At the r2SCAN+rVV10 level, monoclinic TaGaSeCl4 [C2, No. 5] (-1% uniaxial strain parallel to [100]) shows a cell parameter a of 10.87 Å, a cell parameter along the b axis of 5.679 Å, a unit-cell edge length c of 6.530 Å, a ρ_calc of 4.286 g cm⁻³, an average distance from each atom to its closest neighbor of 2.415 Å and a minimum distance from Cl to its nearest neighbors of 2.351 Å.
According to r2SCAN, Ag2CO3 [P21/m] (+1.5% biaxial strain in the (010) plane) has a cell parameter a of 3.228 Å, a cell parameter along the b axis of 9.524 Å, a unit-cell edge length c of 4.976 Å, a ρ_calc of 5.997 g cm⁻³, an average distance from each atom to its closest neighbor of 1.598 Å and a minimum distance from O to its nearest neighbors of 1.283 Å. Measurements on Ag2CO3 (P21/m) find a = 4.852, b = 9.549, c = 3.254 Å (295 K, synchrotron X-ray powder diffraction, on the paper's own axes). Measurements on unstrained Ag2CO3 (P21/m) find a density of 6.1 g/cm³.
According to r2SCAN, tetragonal CsK3H4 [I4/mmm, No. 139] (biaxial ε∥ = +2.4%, (001) plane) has a cell parameter a of 6.058 Å, a unit-cell edge length c of 11.58 Å, a ρ_calc of 1.987 g cm⁻³, an average distance from each atom to its closest neighbor of 2.839 Å, a minimum distance from Cs to its nearest neighbors of 3.029 Å and a distance from cesium to the furthest atom in its first coordination sphere of 3.089 Å.
According to HSE06+D3, tetragonal O [P4_2/mnm, No. 136] (under 4.5 GPa) (remark: doubtful: two programs disagree under rVV10) has a cell parameter a of 4.095 Å, an average distance from each atom to its closest neighbor of 1.206 Å, a minimum distance from O to its nearest neighbors of 1.206 Å, a distance from oxygen to the furthest atom in its first coordination sphere of 1.206 Å and a volumetric strain of -30.26 %.
According to r2SCAN, monoclinic MgH4O2Cl2 [C2/m, No. 12] (remark: doubtful: two programs disagree under PBEsol) has a cell parameter a of 7.376 Å. When it is measured, a = 7.389, b = 8.55, c = 3.649 Å (powder, on the paper's own axes).
According to PBEsol, rhombohedral CsNdS2 [R-3m, No. 166] has a cell parameter a of 4.164 Å, a unit-cell edge length c of 23.74 Å, a ρ_calc of 4.769 g cm⁻³ and an average distance from each atom to its closest neighbor of 2.975 Å. Experimentally, it has a = 4.19, c = 23.926 Å.
At the r2SCAN level, orthorhombic Na3Ba2CaP2Sb [Amm2, No. 38] shows a cell parameter a of 4.692 Å, a cell parameter along the b axis of 13.61 Å, a unit-cell edge length c of 8.032 Å, a ρ_calc of 3.675 g cm⁻³ and an average distance from each atom to its closest neighbor of 3.077 Å.
At the PBEsol level, tetragonal SnO2 [I-4, No. 82] shows a cell parameter a of 10.01 Å, a unit-cell edge length c of 5.712 Å, a ρ_calc of 3.496 g cm⁻³, an average distance from each atom to its closest neighbor of 1.948 Å and a mean Sn–neighbor distance (4 nearest neighbors) of 1.950 Å. As measured, SnO2 (tetragonal, hexagonal or orthorhombic) has a density of 6.95 g/cm³.
According to HSE06, monoclinic NaHSe [P2_1/m, No. 11] has a cell parameter a of 4.110 Å, a cell parameter along the b axis of 4.704 Å, a unit-cell edge length c of 6.209 Å, a ρ_calc of 2.895 g cm⁻³, an average distance from each atom to its closest neighbor of 1.888 Å and a conventional unit cell angle β of 100.2 °.
At the r2SCAN level, Bi2O2Se [I4/mmm] shows a cell parameter a of 3.896 Å, a unit-cell edge length c of 12.29 Å, a ρ_calc of 9.415 g cm⁻³, an average distance from each atom to its closest neighbor of 2.516 Å, a minimum distance from O to its nearest neighbors of 2.321 Å and a distance from oxygen to the furthest atom in its first coordination sphere of 2.321 Å. Measurements on it find a = 3.891, c = 12.21 Å (quoted from Boller 1973).
At the r2SCAN level, monoclinic MgZnHg4Se4Te2 [Cm, No. 8] shows a cell parameter a of 7.563 Å, a cell parameter along the b axis of 13.14 Å, a unit-cell edge length c of 7.156 Å, a ρ_calc of 6.831 g cm⁻³, an average distance from each atom to its closest neighbor of 2.595 Å and a conventional unit cell angle β of 90.18 °.
According to r2SCAN, Cu2In [Cmcm] (at 2 GPa) has a cell parameter a of 8.728 Å, a cell parameter along the b axis of 4.681 Å, a unit-cell edge length c of 4.307 Å, a ρ_calc of 9.132 g cm⁻³, an average distance from each atom to its closest neighbor of 2.572 Å and a minimum distance from In to its nearest neighbors of 2.680 Å.
At the r2SCAN level, tetragonal Zn2PS4 [I-42m, No. 121] (remark: doubtful) shows a cell parameter a of 5.414 Å and an avg. NN distance at the Zn site (4 neighbors) of 2.339 Å.
At the PBEsol level, orthorhombic YGeBi [Cmcm, No. 63] shows a cell parameter a of 4.436 Å, a cell parameter along the b axis of 16.16 Å, a unit-cell edge length c of 4.130 Å, a ρ_calc of 8.311 g cm⁻³ and an average distance from each atom to its closest neighbor of 2.930 Å.
According to r2SCAN, BeZnTe2 [P3m1] has a cell parameter a of 4.149 Å, a unit-cell edge length c of 6.869 Å, a ρ_calc of 5.345 g cm⁻³, an average distance from each atom to its closest neighbor of 2.507 Å, a minimum distance from Te to its nearest neighbors of 2.457 Å and a distance from tellurium to the furthest atom in its first coordination sphere of 2.632 Å.
According to r2SCAN, SnGe [F-43m] has a cell parameter a of 6.129 Å, a ρ_calc of 5.520 g cm⁻³, an average distance from each atom to its closest neighbor of 2.654 Å and a mean Sn–neighbor distance (4 nearest neighbors) of 2.654 Å.
At the r2SCAN level, TiTa2Mo [Immm] shows a cell parameter a of 3.247 Å, a cell parameter along the b axis of 4.626 Å, a unit-cell edge length c of 9.117 Å, a ρ_calc of 12.26 g cm⁻³, an average distance from each atom to its closest neighbor of 2.726 Å and a mean Mo–neighbor distance (8 nearest neighbors) of 2.759 Å.
According to HSE06, rhombohedral LuScB2O6 [R-3, No. 148] (-1% uniaxial strain parallel to [0001]) has a cell parameter a of 4.847 Å, a unit-cell edge length c of 15.65 Å, a ρ_calc of 5.280 g cm⁻³, an average distance from each atom to its closest neighbor of 1.536 Å, a minimum distance from Sc to its nearest neighbors of 2.119 Å and a distance from scandium to the furthest atom in its first coordination sphere of 2.119 Å.
According to r2SCAN, monoclinic Mg6SSe2Te3 [Pm, No. 6] (biaxial ε∥ = +2.4%, (100) plane) has a cell parameter a of 7.356 Å, a cell parameter along the b axis of 4.462 Å, a unit-cell edge length c of 10.89 Å, a ρ_calc of 3.341 g cm⁻³, an average distance from each atom to its closest neighbor of 2.613 Å and a minimum distance from S to its nearest neighbors of 2.511 Å.
According to PBEsol, tetragonal BaMg4Ge2Si [P4/mmm, No. 123] has a cell parameter a of 4.599 Å, a unit-cell edge length c of 8.649 Å, a ρ_calc of 3.703 g cm⁻³ and an average distance from each atom to its closest neighbor of 2.790 Å.
According to r2SCAN, AlB2-type TiB2 [P6/mmm, No. 191] has a cell parameter a of 3.024 Å, a unit-cell edge length c of 3.223 Å, a ρ_calc of 4.519 g cm⁻³, an average distance from each atom to its closest neighbor of 1.956 Å and a mean Ti–neighbor distance (12 nearest neighbors) of 2.376 Å. In the lab, it shows a = 3.025, c = 3.233 Å (AlB2 type) and a density of 4.5 g/cm³ (pore-free).
According to HSE06, orthorhombic Ga4PAsSb2 [Pmm2, No. 25] (+0.75% uniaxial strain parallel to [010]) has a cell parameter a of 4.140 Å, a cell parameter along the b axis of 8.346 Å, a unit-cell edge length c of 5.840 Å, a ρ_calc of 5.170 g cm⁻³, an average distance from each atom to its closest neighbor of 2.490 Å and a minimum distance from As to its nearest neighbors of 2.493 Å.
According to r2SCAN+rVV10, monoclinic PdSnSe3 [C2/m, No. 12] has a cell parameter a of 15.34 Å, a cell parameter along the b axis of 3.758 Å, a unit-cell edge length c of 9.597 Å, a ρ_calc of 5.801 g cm⁻³, an average distance from each atom to its closest neighbor of 2.493 Å and a conventional unit cell angle β of 107.0 °.
At the r2SCAN level, orthorhombic Nb2NiSi2 [Immm, No. 71] shows a cell parameter a of 3.627 Å, a cell parameter along the b axis of 5.038 Å, a unit-cell edge length c of 7.734 Å, a ρ_calc of 7.066 g cm⁻³ and an average distance from each atom to its closest neighbor of 2.415 Å.
At the r2SCAN level, tetragonal Al5P3Sb2 [I-4m2, No. 119] shows a cell parameter a of 4.067 Å, a unit-cell edge length c of 28.75 Å, a ρ_calc of 3.292 g cm⁻³ and an average distance from each atom to its closest neighbor of 2.454 Å.
At the r2SCAN level, IrIn6 [P4/mmm] (+3% biaxial strain in the (110) plane) shows a cell parameter a of 4.588 Å, a unit-cell edge length c of 8.236 Å, a ρ_calc of 8.457 g cm⁻³, an average distance from each atom to its closest neighbor of 2.881 Å, a minimum distance from Ir to its nearest neighbors of 2.777 Å and a distance from iridium to the furthest atom in its first coordination sphere of 2.777 Å.
According to r2SCAN, Ga3BNAs3 [Cm] has a cell parameter a of 12.04 Å, a cell parameter along the b axis of 3.685 Å, a unit-cell edge length c of 6.426 Å, a ρ_calc of 5.414 g cm⁻³, an average distance from each atom to its closest neighbor of 2.041 Å and a conventional unit cell angle β of 99.30 °.
According to r2SCAN, orthorhombic Zr3SiSe [Cmcm, No. 63] (biaxial ε∥ = +2.4%, (001) plane) has a cell parameter a of 3.756 Å, a cell parameter along the b axis of 12.74 Å, a unit-cell edge length c of 8.903 Å, a ρ_calc of 5.934 g cm⁻³, an average distance from each atom to its closest neighbor of 2.665 Å and a minimum distance from Zr to its nearest neighbors of 2.539 Å.
According to r2SCAN+D3(BJ), orthorhombic SiC [Cmmm, No. 65] (under 4 GPa) has a cell parameter a of 3.699 Å, a cell parameter along the b axis of 9.591 Å, a unit-cell edge length c of 3.119 Å, a ρ_calc of 2.407 g cm⁻³, an average distance from each atom to its closest neighbor of 1.611 Å and a minimum distance from C to its nearest neighbors of 1.366 Å. Experiment gives SiC (mixed 4H and 6H, P63mc) at ambient pressure a density of 3.21 g/cm³ (ceramic, sintered with 1.5 wt% C added, about 0.6 wt% O in powder).
According to r2SCAN, Si2CSn [Fmm2] has a cell parameter a of 3.677 Å, a cell parameter along the b axis of 8.957 Å, a unit-cell edge length c of 9.069 Å, a ρ_calc of 4.156 g cm⁻³, an average distance from each atom to its closest neighbor of 1.994 Å and a mean Sn–neighbor distance (2 nearest neighbors) of 2.222 Å.
At the HSE06 level, tetragonal Sc3InAlN5 [I4mm, No. 107] shows a cell parameter a of 3.155 Å, a unit-cell edge length c of 22.21 Å, a ρ_calc of 5.207 g cm⁻³ and an average distance from each atom to its closest neighbor of 2.127 Å.
At the r2SCAN level, monoclinic KRbMgZn2Se4 [Cm, No. 8] shows a cell parameter a of 15.73 Å, a cell parameter along the b axis of 3.999 Å, a unit-cell edge length c of 7.816 Å, a ρ_calc of 4.236 g cm⁻³, an average distance from each atom to its closest neighbor of 2.686 Å and a conventional unit cell angle β of 108.3 °.